Formula & Space group & Case & Functional & Remark & Result & lab value \\
\hline
Ag1 Au1 Ga4 Pt2 & Pm & - & r2SCAN & - & shortest distance from Pt to its first shell of neighbours 2.484 Å; longest distance from Pt to its first shell of neighbours 2.595 Å & - \\
Br6 Li2 Pd1 & R$\bar{3}$ & - & r2SCAN+D3(BJ) & - & bulk modulus 18 GPa & - \\
Bi1 P1 Te3 & R3m & - & r2SCAN+D3(BJ) & - & theoretical band gap 0.52 eV & - \\
Nb2 Ru5 & R$\bar{3}$m & - & PET-OMAD-S (machine-learned potential) & - & elastic constant C44 39.53 GPa; Poisson's ratio (Hill average) 0.372; longitudinal speed of sound in a polycrystal 5.619 km/s; transverse speed of sound in a polycrystal 2.538 km/s; elastic Debye temperature 349.3 K & - \\
C$_{16}$H$_8$F$_2$N$_2$S$_2$ & P2$_1$/c & - & SevenNet-l3i5 (machine-learned potential) & doubtful: it includes the strain energy of another functional's geometry & energy of formation -0.14 eV per atom & - \\
MgCdZnSe3 & P63mc & at 3 GPa & GLLB-SC & - & hole mass (harmonic mean over directions) 0.533 m_e & - \\
Co4 Ir2 Mo1 W1 & Amm2 & biaxial ε$_∥$ = +0.5%, (001) plane & PBEsol+DMFT & - & largest lasting moment of a d shell in the paramagnet 0.319 μB; largest instantaneous moment of a d shell 1.766 μB; mass enhancement of the quasiparticles 1.475 & - \\
SnH3Br & Cmc21 & - & MACE-MPA-0+D3(BJ) (machine-learned potential) & doubtful: it relaxed to a cell whose proportions differ from the given one's by over 8% & energy of formation -0.15 eV per atom & - \\
O'3-NaNiO2 & C2/m & +1.5% biaxial strain in the (001) plane & MACE-MPA-0 (machine-learned potential) & - & energy relative to the unstrained cell 4.418 meV/atom; mean in-plane stress, positive in tension 4.452 GPa & - \\
TiPdAu6 & C2/m & +1% uniaxial strain along [100] & SevenNet-0 (machine-learned potential) & - & volume 17.4 Å³ per atom & - \\
C8H5ClN4 & P-1 & +0.5% biaxial strain in the (001) plane & HSE06+D3(BJ) & - & theoretical band gap 3.96 eV & - \\
AuPb & P63/mmc & on the lattice of AuSn & r2SCAN & - & density of states within about 0.2 eV of the Fermi level 0.288 states/eV per atom; mean Fermi velocity 13.33 10⁵ m/s; shear modulus (Hill average) 19.18 GPa; Young's modulus (Hill average) 54.54 GPa; elastic constant C11 128.5 GPa; elastic constant C12 115.3 GPa & - \\
F6 Ge1 K2 Mn1 & R$\bar{3}$ & biaxial ε$_∥$ = -1%, (0001) plane & PBEsol+DMFT & - & largest lasting moment of a d shell in the paramagnet 4.906 μB; largest instantaneous moment of a d shell 4.915 μB & - \\
ZnInGaSe3Te & P1 & +2.4% uniaxial strain along [100] & PBEsol & - & volume 27.1 Å³ per atom & - \\
C4 N1 V4 W1 & R$\bar{3}$m & - & PBEsol & - & density of states within about 0.2 eV of the Fermi level 0.501 states/eV per atom & - \\
Ca4 Ni1 S6 & R$\bar{3}$c & - & r2SCAN & - & mean electron mass 0.40 electron masses & - \\
Li & Fm$\bar{3}$m & - & PBEsol & - & volume 20.0 Å³ per atom & volume 21.35 Å³/atom (diffraction) \\
Ga1 In5 Sb6 & C222 & biaxial ε$_∥$ = +3%, (010) plane & PBEsol & - & theoretical band gap 0.00 eV & - \\
Br3 Cs1 In1 & R$\bar{3}$ & - & HSE06 & - & theoretical band gap 1.18 eV & - \\
S & P2$_1$/c & under uniaxial strain of -1.2% in the [001] direction & r2SCAN+D3(BJ) & - & mean electron mass 0.81 electron masses & - \\
Sn1 Te4 Y2 & P$\bar{1}$ & ordered variant in C2/m & PET-OMAD-S (machine-learned potential) & - & volume 34.2 Å³ per atom & - \\
Al3 Ga1 Nb2 & R$\bar{3}$m & - & AM05 & - & theoretical band gap 0.00 eV & - \\
Cr2 N1 Pt1 W1 & P4/mmm & - & TM & - & energy of formation -0.28 eV per atom & - \\
Ti4CrN5 & R-3m & - & r2SCAN & - & density 5.530 g/cm³; mean distance to the nearest neighbour 2.103 Å; lattice constant a 2.993 Å; lattice constant c 36.39 Å; mean distance from the Ti site to its 6 nearest neighbours 2.118 Å & - \\
CuAu3Ag2In4Sn2 & Amm2 & - & PBEsol & doubtful: the k-mesh, or the interpolation on it, may be too coarse & density of states within about 0.4 eV of the Fermi level 0.395 states/eV per atom; energy relative to the Fmm2 order 3.717 meV/atom & - \\
Ba2 O8 Si3 & P2$_1$ & biaxial ε$_∥$ = -1.5%, (001) plane & PBEsol+D3(BJ) & doubtful: the cell isn't fully relaxed & mean electron mass 0.44 electron masses & - \\
Ga1 Ge2 Li1 Rh4 & P4/mmm & - & PET-OMat-S (machine-learned potential) & - & lowest optical phonon at the zone centre (negative if imaginary) 97.78 cm⁻¹ & - \\
Co2 Ti1 Zr1 & Fm$\bar{3}$m & biaxial ε$_∥$ = -2.4%, (111) plane & PBEsol & - & net moment 0.00 μB per atom & - \\
Cu1 O1 Sc1 Se1 & R$\bar{3}$m & - & r2SCAN & - & hole mass (harmonic mean over directions) 0.613 m_e & - \\
Cd1 Mg4 S8 Zn3 & C2 & - & HSE06 & - & density 3.133 g/cm³; mean distance to the nearest neighbour 2.388 Å; lattice constant a 7.918 Å; lattice constant b 11.19 Å; lattice constant c 7.921 Å; β of the conventional cell 90.01 ° & - \\
Al1 Pt3 & Pm$\bar{3}$m & biaxial ε$_∥$ = +2%, (111) plane & MEAM (force field) & - & volume 14.8 Å³ per atom & - \\
Li1 Lu1 S1 Se1 & C2/m & - & AM05 & doubtful & hole mass (harmonic mean over directions) 0.450 m_e & - \\